At the r2SCAN meta-GGA level, NaLiAl [Imma] shows an atomic volume of 22.0 A^3/atom.
According to HSE06 hybrid DFT, OPb [R3m, no. 160] has an atomic volume of 19.4 A^3/atom. In the lab, OPb (P4/nmm) shows a volume of 19.83 Å³/atom (295 K, diffraction).
According to GGA-PBEsol, BaCaNi4P4 [P4/mmm, no. 123] has an atomic volume of 15.8 A^3/atom.
According to r2SCAN meta-GGA, Cl4In2Mg [Fd-3m, no. 227] has an atomic volume of 31.6 A^3/atom.
At the r2SCAN meta-GGA level, N2S3Y4 [R-3m, no. 166] shows an atomic volume of 20.3 A^3/atom.
At the r2SCAN meta-GGA level, Li2MgSiTe4 [I-4, no. 82] shows an atomic volume of 30.9 A^3/atom.
According to r2SCAN+rVV10, KMg3Pt2 [P6/mmm, no. 191] has an atomic volume of 23.0 A^3/atom.
At the r2SCAN meta-GGA level, CsFI [I4/mmm, no. 139] shows an atomic volume of 34.5 A^3/atom.